{"compound": "cubic calcium mercury fluoride CaHg3F8", "space_group": "Pm-3m, cubic", "method": "r2SCAN", "distance to the convex hull [meV per atom]": 0.0, "E_coh [eV/atom]": 3.15, "crystal density [g/cm^3]": 7.82, "spin-orbit-corrected formation energy per atom [eV/atom]": -2.254}
{"compound": "orthorhombic yttrium tungsten carbide Y3WC3", "space_group": "Cmcm, orthorhombic", "method": "r2SCAN", "Y 4d electron count per atom (filled states)": 1.9, "W 5d electron count per atom (filled states)": 4.6, "C 2p electron count per atom (filled states)": 3.3, "occupied C 2p band centre relative to EF [eV]": -2.57}
{"compound": "Ba2Ir2ZnSn3", "space_group": "Cm", "method": "r2SCAN", "zz component of the Zn electric-field-gradient tensor in its principal axis system [×10²¹ V/m²]": 10.1, "(Vxx − Vyy)/Vzz at the Zn site": 0.10, "absolute value of the nuclear quadrupole coupling constant of zinc [MHz]": 29.9, "highest pure quadrupole resonance frequency of zinc [MHz]": 8.95}
{"compound": "triclinic mercury uranium bromide HgUBr6", "space_group": "P-1, triclinic", "method": "r2SCAN+U", "calculated bandgap [eV]": 1.80}
{"compound": "Sr3Ir2As4", "space_group": "C2/m", "system": "193Ir Mössbauer spectrum", "method": "r2SCAN", "Ir Mössbauer isomer shift with respect to iridium metal [mm/s]": -0.42}
{"compound": "Ru2Si3", "space_group": "Pbcn", "method": "GW (G0W0@r2SCAN)", "renormalisation factor Z at the valence-band maximum": 0.79, "quasiparticle residue at the bottom of the conduction band": 0.75}
{"compound": "monoclinic Mg8Rh2Pd intermetallic", "space_group": "C2/m, monoclinic", "method": "r2SCAN", "Rh 4d PDOS at EF (states/eV/Rh atom)": 0.33, "Pd 4d PDOS at EF (states/eV/Pd atom)": 0.13}
{"compound": "monoclinic PuSeF", "space_group": "P21/m, monoclinic", "method": "r2SCAN", "hole eff. mass (a direction) [m₀]": 0.55, "hole effective mass along the b axis [m₀]": 0.65}
{"compound": "monoclinic C13H10CuN2O4", "space_group": "P21, monoclinic", "method": "r2SCAN+rVV10", "VBM offset between the two spin channels [eV]": 0.15, "energy of the other spin channel's band edge above the conduction band minimum [eV]": 1.57}
{"compound": "tetragonal lanthanum molybdenum nitride La2Mo2N5", "space_group": "P4/mmm, tetragonal", "method": "r2SCAN", "zz component of the Mo electric-field-gradient tensor in its principal axis system [×10²¹ V/m²]": 14.3, "(Vxx − Vyy)/Vzz at the Mo site": 0.00, "absolute value of the nuclear quadrupole coupling constant of molybdenum [MHz]": 7.59, "highest pure quadrupole resonance frequency of molybdenum [MHz]": 2.28}
{"compound": "Lu3CuO6", "space_group": "P-1", "method": "r2SCAN shifted to the HSE06 gap", "calculated absorption threshold measured from the band-gap energy [eV]": 0.47, "photon energy hν at the 10 per micron onset of direct absorption [eV]": 2.73, "direct optical absorption coefficient α at λ = 589 nm [per μm]": 0.00, "ideal solar cell efficiency η (thickness L = 0.5 μm, direct absorption) [%]": 11.5}
{"compound": "triclinic HgC3NH4Cl2", "space_group": "P-1, triclinic", "method": "r2SCAN+rVV10", "N 2p electron count per atom (filled states)": 3.6, "centroid of the occupied N 2p PDOS (E_VBM = 0) [eV]": -4.24, "H 1s electron count per atom (filled states)": 0.7, "centroid of the occupied H 1s PDOS (E_VBM = 0) [eV]": -5.20, "Hg 5d electron count per atom (filled states)": 9.9, "centroid of the occupied Hg 5d PDOS (E_VBM = 0) [eV]": -5.48}
{"compound": "monoclinic strontium nickel molybdate", "space_group": "P21/c, monoclinic", "method": "r2SCAN+U", "first-neighbor distance r(Mo–O) [Å]": 1.91, "first-neighbor distance r(Ni–O) [Å]": 2.05, "first-neighbor distance r(Sr–O) [Å]": 2.55}
{"compound": "Hf3Ru4Al", "space_group": "Pmmm", "method": "r2SCAN", "cell volume per atom [Å3/atom]": 16.0}
{"compound": "tetragonal potassium gadolinium telluride KGdTe4", "space_group": "P4/nbm, tetragonal", "method": "HSE06", "calculated bandgap [eV]": 0.73}
{"compound": "monoclinic sodium neodymium holmium selenide Na3Nd2HoSe6", "space_group": "C2/m, monoclinic", "method": "r2SCAN+rVV10 shifted to the HSE06 gap", "refractive index extrapolated to infinite wavelength": 2.39, "ε_inf": 5.69, "real refractive index (589 nm)": 2.56, "birefringence in the long-wavelength limit": 0.138, "589 nm birefringence": 0.188, "photon energy hν at the 1 per micron onset of direct absorption [eV]": 3.36}
{"compound": "monoclinic La6BiSb2Se3", "space_group": "C2/m, monoclinic", "method": "r2SCAN+rVV10", "cell volume per atom [Å3/atom]": 31.6}
{"compound": "monoclinic CoC6O2N6H8", "space_group": "C2/m, monoclinic", "method": "r2SCAN+rVV10", "crystal density [g/cm^3]": 1.78}
{"compound": "monoclinic TlH6As3O11", "space_group": "C2/m, monoclinic", "method": "r2SCAN", "mean Bader atomic volume of thallium [Å^3]": 33.0, "mean Bader atomic volume of hydrogen [Å^3]": 1.4, "mean Bader atomic volume of arsenic [Å^3]": 7.3, "mean Bader atomic volume of oxygen [Å^3]": 16.8}
{"compound": "CsNiP3O9", "space_group": "R3", "method": "r2SCAN+U", "absolute value of the nuclear quadrupole coupling constant of nickel [MHz]": 0.891, "highest pure quadrupole resonance frequency of nickel [MHz]": 0.446, "zz component of the P electric-field-gradient tensor in its principal axis system [×10²¹ V/m²]": -8.49, "(Vxx − Vyy)/Vzz at the P site": 0.36}
{"compound": "monoclinic potassium barium actinium oxide K3BaAc2O6", "space_group": "C2/m, monoclinic", "method": "r2SCAN", "DOS at the Fermi level (SOC included) [per eV per atom]": 0.53}
{"compound": "monoclinic barium platinum sulfide BaPt2S4", "space_group": "P21/m, monoclinic", "method": "r2SCAN", "ΔE(VB1–VB2) [eV]": 0.00}
{"compound": "orthorhombic BaAg3Ga intermetallic", "space_group": "Fmm2, orthorhombic", "method": "r2SCAN", "Ga 4p electron count per atom (filled states)": 2.9, "occupied Ga 4p band centre relative to EF [eV]": -2.15}
{"compound": "tetragonal strontium palladium platinum germanide Sr2Pd4PtGe3", "space_group": "P-4m2, tetragonal", "method": "r2SCAN", "bulk resistivity times mean free path along the axis where the product is largest [×10⁻¹⁶ Ω m²]": 22.0}
{"compound": "cubic TiCuAgZn intermetallic", "space_group": "F-43m, cubic", "method": "r2SCAN", "calculated bandgap [eV]": 0.00}
{"compound": "hexagonal RbNbSi3O9", "space_group": "P-6c2, hexagonal", "method": "r2SCAN", "density of states effective mass for electrons [m₀]": 12, "effective DOS Nc (T = 300 K) [cm^-3]": 1.1e+21, "splitting between the lowest and second-lowest conduction bands [eV]": 0.00, "effective mass of holes [m₀]": 2.5, "hole density-of-states effective mass [m₀]": 6.4, "VB effective density of states at 300 K [cm^-3]": 4e+20}
{"compound": "KNaTiF6", "space_group": "P312", "method": "r2SCAN", "K 3p electron count per atom (filled states)": 6.0, "centroid of the occupied K 3p PDOS (E_VBM = 0) [eV]": -8.63, "Ti 3d electron count per atom (filled states)": 1.7, "centroid of the occupied Ti 3d PDOS (E_VBM = 0) [eV]": -2.27, "F 2p electron count per atom (filled states)": 5.6, "centroid of the occupied F 2p PDOS (E_VBM = 0) [eV]": -1.07}
{"compound": "triclinic yttrium palladium oxide Y4PdO7", "space_group": "P-1, triclinic", "method": "r2SCAN", "electron effective mass along a direction 2° from [001] [m₀]": 0.66, "electron effective mass along an axis tilted 23 degrees from [1−10] [m₀]": 1.9, "effective electron mass at 23° to the b* axis [m₀]": 13}
{"compound": "rhombohedral ordered ZrAs0.75P0.25", "space_group": "R-3m, rhombohedral", "method": "r2SCAN", "average QTAIM charge of Zr [e]": 1.69, "average QTAIM charge of As [e]": -1.63, "average QTAIM charge of P [e]": -1.86}
{"compound": "Sc2Mg2CuAu2Zn", "space_group": "P-4m2", "method": "r2SCAN", "Sc 3d electron count per atom (filled states)": 2.2, "occupied Sc 3d band centre relative to EF [eV]": -2.01, "Cu 3d electron count per atom (filled states)": 9.8, "occupied Cu 3d band centre relative to EF [eV]": -3.00, "Au 5d electron count per atom (filled states)": 9.7, "occupied Au 5d band centre relative to EF [eV]": -5.22}
{"compound": "orthorhombic rubidium magnesium hydride Rb2MgH4", "space_group": "Pnma, orthorhombic", "method": "r2SCAN", "cell volume per atom [Å3/atom]": 20.4}
{"compound": "orthorhombic Ho2Au intermetallic", "space_group": "Pnma, orthorhombic", "method": "r2SCAN", "cell volume per atom [Å3/atom]": 25.4, "measured": "volume = 25.34 Å³/atom (diffraction)"}